We ran mTASK on OsRuFe₂P₈ (No. 12) and found that its effective mass of electrons is 1.14 m₀.
We ran GGA-PBEsol on InGa₃NSb₃ (No. 156) and found that its softest optical mode frequency at q = 0 (negative if unstable) is -80.60 cm-1.
When ScSbF₆ (No. 12) (in the InSbF₆ lattice) is calculated with GGA-PBEsol, the ⟨dNN⟩ is 2.037 Å and the average distance from the Sc site to its 6 nearest neighbors is 2.017 Å.
When W (Pm-3n) (+1.2% biaxial strain in the (110) plane) is calculated with LDA, the D(E) averaged from about 0.2 eV below to about 0.2 eV above EF is 0.317 states/eV per atom, the strain energy Es is 7.391 meV atom⁻¹ and the average in-plane stress (tensile positive) is 6.266 GPa.
When Hg₄SSe₂Te (No. 121) is calculated with r²SCAN (remark: without LO-TO splitting), the highest Γ-point phonon frequency is 235 cm-1.
We ran r²SCAN on InAl₄PAs₄ (No. 160) and found that its softest optical mode frequency at q = 0 (negative if unstable) is 43.55 cm-1, its one-third of the trace of the high-frequency dielectric tensor is 8.592 and its n∞ (orientational average) is 2.931.
We ran GGA-PBEsol on hexagonal perovskite barium nickel trioxide and found that its average volume per atom is 12.9 A^3/atom. In experiments on it, the volume is 13.20 Å³/atom (diffraction).
When Hf₂InGa (No. 123) is calculated with r2SCAN+SOC, the D(E) averaged from about 0.2 eV below to about 0.2 eV above EF is 0.610 states/eV per atom.